Simulation summary

Q: What does GGA-PBEsol give for CuCNSe in P63mc (with the lattice vectors of CuCNS)?
A: The lowest optical phonon frequency at Γ (imaginary shown as negative) is -31.51 cm-1.

Q: What does HISS give for WMo5 in Cmmm (remark: doubtful: the k-mesh, or the interpolation on it, may be too coarse)?
A: The D(E) averaged from about 0.2 eV below to about 0.2 eV above E_F is 0.388 states/eV per atom.

Q: What does r²SCAN give for Ti4SnPN2 in P-6m2?
A: The intrinsic resistivity at 300 K is 32.0 μΩ·cm.

Q: What does BEEF-vdW give for ZrSiP2 in Pm?
A: The V/N is 17.0 Å3/atom.

Task: estimate the HISS result for Ti5AlMo3Ni3 in Cmm2.
Answer: V/N 14.3 Å3/atom

Q: What does HSE06 give for Ca2PdIn in P4/mmm?
A: The theoretical band gap is 0.00 eV.

Task: estimate the HSE06 result for Sn4Se3S3 in P2/m.
Answer: D(E) averaged from about 0.4 eV below to about 0.4 eV above E_F 0.306 states/eV per atom

Q: What does LDA give for CB4Cl6O in R3m (remark: doubtful: it includes the strain energy of another functional's geometry)?
A: The E_form is -0.76 eV/atom.

Task: estimate the WC result for GaAlN2 in P4/mmm (at a pressure of 3 GPa).
Answer: V/N 8.9 Å3/atom

Task: estimate the r²SCAN result for YTiNi4Ga2 in P-6m2 (on the lattice of YScNi4Ga2).
Answer: mean NN distance 2.501 angstrom and average nearest-neighbor distance at the 14-coordinate Ti site 2.801 angstrom

Q: What does HSE06 give for Pd3In in Pm-3m (uniaxially strained by -1% along [001])?
A: The theoretical band gap is 0.00 eV.

When unstrained CaSnO3 (Pnma) is measured, the static permittivity is 14 (ceramic).
Task: estimate the r²SCAN+D3(BJ)-ATM result for CaSnO3 in Cmcm (uniaxially strained by -2% along [100]).
Answer: static dielectric constant κ 12.0

Task: estimate the GGA-PBEsol result for ZnCd2Ge3As6 in C2.
Answer: bulk modulus K 62 GPa

In experiments on unstrained AgAlO2 (R-3m), the optical gap is 3.6 eV (powder, diffuse reflectance).
Task: estimate the AM05 result for delafossite AgAlO2 in R-3m (biaxially strained by +0.75% in the (10-10) plane).
Answer: theoretical band gap 1.41 eV

Q: What does r²SCAN give for IrCo in Fddd?
A: The theoretical band gap is 0.00 eV.

Q: What does r²SCAN give for Na2LiO3 in Cm?
A: The static dielectric constant κ is 5.1.

Q: What does r²SCAN+SOC give for LaScTa2O8 in C2 (biaxially strained by -3% in the (100) plane)?
A: The energy relative to the unstrained structure is 22.88 meV per atom and the mean in-plane normal stress in the tension-positive convention is -10.37 GPa.

Q: What does HSE06 give for Hf2TiN2 in R-3m (+2.25% shear strain between [0001] and [1-100]) (remark: doubtful: the average over energy may be far from the value at the Fermi level itself, and can even change the other way)?
A: The D(E) averaged from about 0.2 eV below to about 0.2 eV above E_F is 0.272 states/eV per atom.

Q: What does HSEsol+SOC give for Ga2SnTe in I-42d?
A: The V/N is 29.1 Å3/atom.

Task: estimate the LDA result for K6O2Se in P-31m (remark: without LO-TO splitting).
Answer: maximum zone-center phonon frequency (no LO-TO splitting) 322 cm-1

Q: What does r²SCAN give for NbWC in P3m1?
A: The a is 3.094 angstrom, the unit-cell parameter c is 4.780 angstrom, the crystal density is 12.10 g/cc and the mean NN distance is 2.144 angstrom.

Task: estimate the PET-OMAD-S (machine-learned potential) result for AgInC4N4 in P-43m.
Answer: V/N 25.3 Å3/atom

Task: estimate the GGA-PBEsol result for SrLa2Se4 in Fd-3m.
Answer: theoretical lowest direct bandgap 2.298 eV

Measurements on SrO (Fm-3m) find a highest zone-centre phonon of 227 cm⁻¹ (infrared dielectric response).
Q: What does LDA give for rock-salt SrO in Fm-3m (remark: without LO-TO splitting)?
A: The maximum zone-center phonon frequency (no LO-TO splitting) is 220 cm-1.

Q: What does MS-B86bl give for La2AsTe in R-3m?
A: The D(E) averaged from about 0.2 eV below to about 0.2 eV above E_F is 0.433 states/eV per atom and the average Fermi velocity is 5.460 10⁵ m/s.

Q: What does r²SCAN give for LaPdAuZn in R3m?
A: The V/N is 21.4 Å3/atom.

Q: What does HSE06 give for GeSSe in I212121?
A: The theoretical lowest direct bandgap is 3.026 eV.

Q: What does r²SCAN+D3(BJ) give for ZrTe2 in R-3m (+1% biaxial strain in the (0001) plane, other dimensions held)?
A: The mean NN distance is 2.912 angstrom, the shortest Zr–X distance (X in the first shell) is 2.912 angstrom and the largest Zr–ligand distance in the first coordination shell is 2.912 angstrom.

Q: What does GGA-PBEsol give for BeCuP in F-43m?
A: The lowest optical phonon frequency at Γ (imaginary shown as negative) is 228.4 cm-1, the average electronic part of the relative permittivity is 16.00, the mean κ_lat (T = 300 K) is 4.721 W/(m·K), the directionally averaged lattice thermal conductivity at 300 K without isotope scattering is 4.747 W/(m·K), the mean long-wavelength refractive index is 4.000 and the linear birefringence (e-ray index minus o-ray index) is 0.000.

Task: estimate the AM05 result for C54 TiGe2.
Answer: D(E) averaged from about 0.2 eV below to about 0.2 eV above E_F 0.365 states/eV per atom

Q: What does GGA-PBEsol give for Ti2Ni3 in C2/m?
A: The lowest optical phonon frequency at Γ (imaginary shown as negative) is 154.9 cm-1, the electron-phonon coupling parameter is 0.479 and the average distance an electron travels between collisions at 300 K is 2.485 nm.

Task: estimate the GGA-PBEsol result for Ag3AlGa2S6 in P31m.
Answer: aggregate shear-wave velocity V_S 2.388 km s⁻¹ and elastic Debye temperature θ_D 303.6 K